Calculated properties

GaAl3P2As2 (R3m)
functional: PBE0
calculated lowest direct band-gap energy E_dir: 3.242 eV

ZrAuSiAs (P4/nmm)
functional: DFT-LDA
remark: doubtful: it includes the strain energy of another functional's geometry
heat of formation: -0.6 eV/atom

monoclinic OsSbSe (No. 14)
functional: DFT-LDA
remark: doubtful
CBM effective mass: 0.59 m_0

cubic Co (No. 227)
functional: GGA-PBE
bulk modulus B: 188 GPa
expt.: Co (P63/mmc): bulk modulus 191.4 GPa (300 K)

orthorhombic SiO2 (No. 70), ε_biax = -0.5% in the (001) plane
functional: GGA-PBEsol
CBM effective mass: 0.52 m_0
expt.: SiO2 (amorphous): electron mass 0.5 m_e (film, tunnelling effective mass, thermally grown thin oxide, Fowler-Nordheim tunnelling)

trigonal Al4TeSe2S (No. 156), lattice fixed to that of Ga4TeSe2S
functional: PBE+D3
hole effective mass mh* harmonically averaged over directions: 0.353 m_0

trigonal ordered Cs0.5K0.5Br (No. 164)
functional: GW (G0W0 from PBE)
calculated band gap Eg: 6.7 eV

monoclinic MgTiO3 (No. 12), ε_biax = +3% in the (001) plane
functional: rigid-ion Morse (force field)
average volume per atom: 12 A^3/atom
expt.: unstrained MgTiO3 (R-3): volume 10.26 Å³/atom (diffraction)

tetragonal TiNbO4 (No. 115)
functional: GGA-PBE
magnetic moment: 0.2 Bohr magnetons per atom

BaAg2S2 (P-3m1), +3% biaxial strain in the (10-10) plane, other dimensions held
functional: HSE06@PBE
calculated band gap Eg: 1.8 eV

trigonal ordered SnS0.5Te1.5 (No. 156)
functional: GGA-PBE
electronic DOS in a window of about ±0.2 eV centered on the Fermi energy: 0.497 states/eV per atom

trigonal PbSiCl6 (No. 149), sheared by +2.25% between the [11-20] and [0001] axes
functional: r²SCAN
CBM effective mass: 1.33 m_0